crystal & symmetry & system & measured & functional & remark & highest zone-center phonon [cm-1] \\
\hline
AlB$_4$N$_5$ & I$\bar{4}$m2, #119 & under an applied pressure of 5 GPa & - & DFT-PBEsol & without LO-TO splitting & 1205 \\
LuNaSe$_2$ & R$\bar{3}$m, #166 & - & - & PET-OMat-S (machine-learned potential) & without LO-TO splitting & 183 \\
LaYCN2O2 & P3m1 & - & - & SevenNet-l3i5 (machine-learned potential) & without LO-TO splitting & 2170 \\
NiSnF6 & R-3 & - & - & DFT-HSE06 & without LO-TO splitting & 635 \\
TaS2 & R-3m & -2.4% uniaxial strain along [1-100], other dimensions held & unstrained TaS2 (2H, P63/mmc): highest zone-centre phonon 400 cm⁻¹ (Raman spectroscopy) & r2SCAN+D3(BJ) & without LO-TO splitting & 388 \\
Ag$_3$AuIn$_2$La$_2$Mg$_2$ & C2, #5 & lattice fixed to that of Mg$_2$La$_2$Ag$_3$AuAl$_2$ & - & DFT-r2SCAN & without LO-TO splitting & 255 \\
VAg & P4/nmm & at 16 GPa & - & HSE12s & without LO-TO splitting & 342 \\
wurtzite boron monophosphide & P6$_3$mc, #186 & - & BP (zinc blende, F-43m): highest zone-centre phonon 794 cm⁻¹ (300 K, Raman scattering) & DFT (LDA) & without LO-TO splitting & 817 \\
F$_6$ScTl & R$\bar{3}$, #148 & under an applied pressure of 5 GPa & - & HISS & without LO-TO splitting & 612 \\
TaTiNb4Si4 & P4/m & -0.5% biaxial strain in the (001) plane & - & DFT-r2SCAN & without LO-TO splitting & 492 \\
SrLi2SiTe4 & #121 & +0.8% biaxial strain in the (001) plane & - & DFT-r2SCAN & without LO-TO splitting & 354 \\
ordered Mg$_{0.75}$Cd$_{0.25}$Te$_{0.25}$S$_{0.75}$ & R3m, #160 & -0.5% uniaxial deformation along [11$\bar{2}$0] & - & DFT-PBEsol & without LO-TO splitting & 320 \\